{"formula": "Zn2PBr", "sg": "I-42d", "xc": "r2SCAN", "elastic constant C44 [GPa]": 24.61, "Poisson's ratio (Hill average)": 0.323, "longitudinal speed of sound in a polycrystal [km/s]": 4.141, "transverse speed of sound in a polycrystal [km/s]": 2.117, "elastic Debye temperature [K]": 247.0}
{"formula": "FePt4Zn", "sg": "P4/mmm", "xc": "MACE-MPA-0 (machine-learned potential)", "elastic constant C44 [GPa]": 87.19, "Poisson's ratio (Hill average)": 0.340, "longitudinal speed of sound in a polycrystal [km/s]": 4.336, "transverse speed of sound in a polycrystal [km/s]": 2.134, "elastic Debye temperature [K]": 291.0}
{"formula": "MnPt2Al4", "sg": "R-3m", "xc": "MACE-MPA-0 (machine-learned potential)", "elastic constant C44 [GPa]": 59.67, "Poisson's ratio (Hill average)": 0.292, "longitudinal speed of sound in a polycrystal [km/s]": 5.152, "transverse speed of sound in a polycrystal [km/s]": 2.793, "elastic Debye temperature [K]": 373.1}
{"formula": "SrRh2Ga2", "sg": "P4/nmm", "xc": "MACE-MPA-0 (machine-learned potential)", "elastic constant C44 [GPa]": 32.68, "Poisson's ratio (Hill average)": 0.351, "longitudinal speed of sound in a polycrystal [km/s]": 4.002, "transverse speed of sound in a polycrystal [km/s]": 1.916, "elastic Debye temperature [K]": 238.1}
{"formula": "ZrTa2Al4", "sg": "I4/mmm", "xc": "EAM (force field)", "elastic constant C44 [GPa]": 26.12, "Poisson's ratio (Hill average)": 0.410, "longitudinal speed of sound in a polycrystal [km/s]": 4.527, "transverse speed of sound in a polycrystal [km/s]": 1.764, "elastic Debye temperature [K]": 225.9}
{"formula": "GaAl4N2P3", "sg": "I-4m2", "xc": "PBEsol", "elastic constant C44 [GPa]": 76.21, "Poisson's ratio (Hill average)": 0.282, "Vickers hardness (empirical estimate) [GPa]": 8.788, "longitudinal speed of sound in a polycrystal [km/s]": 7.792, "transverse speed of sound in a polycrystal [km/s]": 4.292, "elastic Debye temperature [K]": 568.8}
{"formula": "Sc2PtSn", "sg": "P4/mmm", "xc": "PET-OMAD-S (machine-learned potential)", "elastic constant C44 [GPa]": 38.55, "Poisson's ratio (Hill average)": 0.350, "longitudinal speed of sound in a polycrystal [km/s]": 3.898, "transverse speed of sound in a polycrystal [km/s]": 1.871, "elastic Debye temperature [K]": 232.0}
{"formula": "vanadium aluminum carbide (V2AlC)", "sg": "R3m", "xc": "PET-MAD-S 1.6 (machine-learned potential)", "elastic constant C44 [GPa]": 133.8, "Poisson's ratio (Hill average)": 0.184, "longitudinal speed of sound in a polycrystal [km/s]": 8.187, "transverse speed of sound in a polycrystal [km/s]": 5.095, "elastic Debye temperature [K]": 733.2, "observed": "V2AlC (211 MAX phase, P63/mmc): Poisson's ratio 0.2, transverse speed of sound 4913 m/s; V2AlC (P63/mmc): longitudinal speed of sound 7.989 km/s (polycrystal, ultrasonic speeds of sound), Debye temperature 696 K (polycrystal, from elastic constants, ultrasonic speeds of sound)"}
{"formula": "wurtzite indium antimonide", "xc": "PET-OMAD-S+D3(BJ) (machine-learned potential)", "elastic constant C44 [GPa]": 15.71, "Poisson's ratio (Hill average)": 0.312, "longitudinal speed of sound in a polycrystal [km/s]": 3.352, "transverse speed of sound in a polycrystal [km/s]": 1.752, "elastic Debye temperature [K]": 181.2, "observed": "InSb (F-43m): longitudinal speed of sound 3.7 km/s, transverse speed of sound 1.91 km/s (293 K), Debye temperature 206 K (calorimetric, limit T to 0 K); InSb (sphalerite, F-43m): Poisson's ratio 0.27"}
{"formula": "Au3Ag3Ga", "sg": "P6_3/m", "xc": "PET-OMat-S (machine-learned potential)", "elastic constant C44 [GPa]": 14.49, "Poisson's ratio (Hill average)": 0.423, "longitudinal speed of sound in a polycrystal [km/s]": 3.045, "transverse speed of sound in a polycrystal [km/s]": 1.115, "elastic Debye temperature [K]": 144.6}
{"formula": "LuCuIn", "sg": "P-62m", "xc": "MACE-MPA-0 (machine-learned potential)", "remark": "doubtful: the cell is unstable against strain in DFT", "elastic constant C44 [GPa]": 57.44, "Poisson's ratio (Hill average)": 0.311, "longitudinal speed of sound in a polycrystal [km/s]": 3.631, "transverse speed of sound in a polycrystal [km/s]": 1.903, "elastic Debye temperature [K]": 232.2}
{"formula": "KCd2Zn2As3", "sg": "R-3m", "xc": "PBEsol", "elastic constant C44 [GPa]": 13.49, "Poisson's ratio (Hill average)": 0.279, "longitudinal speed of sound in a polycrystal [km/s]": 3.631, "transverse speed of sound in a polycrystal [km/s]": 2.012, "elastic Debye temperature [K]": 232.1}
{"formula": "La4PdAg3", "sg": "P4/mmm", "xc": "PET-OMat-S (machine-learned potential)", "elastic constant C44 [GPa]": 8.07, "Poisson's ratio (Hill average)": 0.391, "longitudinal speed of sound in a polycrystal [km/s]": 3.017, "transverse speed of sound in a polycrystal [km/s]": 1.275, "elastic Debye temperature [K]": 142.5}
{"formula": "Al2PAs", "sg": "I-42d", "xc": "PET-MAD-S 1.6 (machine-learned potential)", "elastic constant C44 [GPa]": 56.94, "highest zone-centre vibration of the computed cell [cm⁻¹]": 417.5, "Poisson's ratio (Hill average)": 0.249, "Vickers hardness (empirical estimate) [GPa]": 6.593, "longitudinal speed of sound in a polycrystal [km/s]": 6.538, "transverse speed of sound in a polycrystal [km/s]": 3.778}
{"formula": "Be4FeSi", "sg": "F-43m", "xc": "PBEsol", "elastic constant C44 [GPa]": 150.0, "Poisson's ratio (Hill average)": 0.153}
{"formula": "TaPd2Zn", "sg": "P4/mmm", "xc": "PET-OMat-S (machine-learned potential)", "elastic constant C44 [GPa]": 89.55, "Poisson's ratio (Hill average)": 0.320, "longitudinal speed of sound in a polycrystal [km/s]": 4.596, "transverse speed of sound in a polycrystal [km/s]": 2.367, "elastic Debye temperature [K]": 317.3}